At the DFT-r2SCAN level, alpha-Sr2VO4 (I4/mmm) (remark: the magnetic order is undecided) shows a highest magnetic moment on any atom of 0.79 μ_B, a μ$_{0M}$ of 0.13 T, an unsigned degree of spin polarisation at E$_{F}$ of 99 % and a min(E$_{non}$-FM) − E$_{FM}$ of 0.0 meV per magnetic atom. At the PBEsol+DMFT at 600 K with a fixed double counting level, LuMnSn2 (Pbam) (double counting: fixed, kelvin: 600) shows a magnetic-ion contribution to the states at the poorer edge of the DMFT gap (0 if there is no gap or a wide band sets it) of 0.00 %. According to SCAN, MnAl$_{2}$O$_{4}$ spinel (Fd$\bar{3}$m, #227) has a calculated density of 4.20 g/cm^3. In the lab, it shows a density of 4.03 g/cm³ (galaxite). At the r²SCAN+rVV10 level, the (105) surface of HfGeO4 (I41/a) shows a surface formation energy of 1.80 J/m². At the DFT-r2SCAN level, TiCoPt (P4/nmm, #129) shows a calculated density of 11.60 g/cm^3, a signed distance to the hull of all other phases (positive above) of 91 meV per atom, a cohesive energy of 5.61 eV/atom and a N(E$_{F}$) of 0.50 per eV per atom. According to DFT-r2SCAN, CsSc5Se8 (C2/m) has a bulk elastic modulus of 43 GPa. According to r²SCAN+U, Al$_{2}$MoF$_{9}$ (P$\bar{3}$m1, #164) has a cell volume per atom of 13.4 Å3/atom. According to DFT-r2SCAN, Ba$_{3}$(AsO$_{4}$)$_{2}$ (R$\bar{3}$m, #166) has a cell volume per atom of 15.8 Å3/atom. Experimentally, it has a volume of 15.63 Å³/atom (diffraction).